First-principles data

Q: What does r²SCAN+rVV10 give for a (10-14)-oriented surface of K$_2$Sb$_2$Te$_3$ [R-3m, no. 166] (remark: perhaps lowered by a distortion)?
A: The surface energy is 0.0 J/m².

Q: What does r2SCAN meta-GGA give for GdV [P2$_1$/c, no. 14]?
A: The formation energy is 0.1 eV per atom.

Task: estimate the r2SCAN meta-GGA result for Li$_2$MgCdHfO$_5$ [C2, no. 5].
Answer: net magnetic moment 0.0 μB per atom

Task: estimate the r²SCAN+rVV10 result for YMoSe$_3$ [C2/m, no. 12].
Answer: net magnetic moment 0.0 μB per atom

Task: estimate the r2SCAN meta-GGA result for ZrO2 [Pbcn].
Answer: calculated band gap 4.8 eV
Experimentally, ZrO2 (monoclinic, P21/c) has a band gap of 5.83 eV (direct).

Task: estimate the r2SCAN meta-GGA result for BaAlRhO$_4$ [P2/c, no. 13].
Answer: net magnetic moment 0.0 μB per atom

Q: What does r2SCAN meta-GGA give for a (001)-oriented surface of LaCoSi [P4/nmm, no. 129]?
A: The work function is 2.2 eV.
Measurements on LaCoSi (P4/nmm) find a work function of 2.7 eV.

Q: What does AFQMC on cohesion (against r²SCAN) give for ScSe2 [C2/m]?
A: The correction by AFQMC to the cohesive energy is -0.01 eV per atom.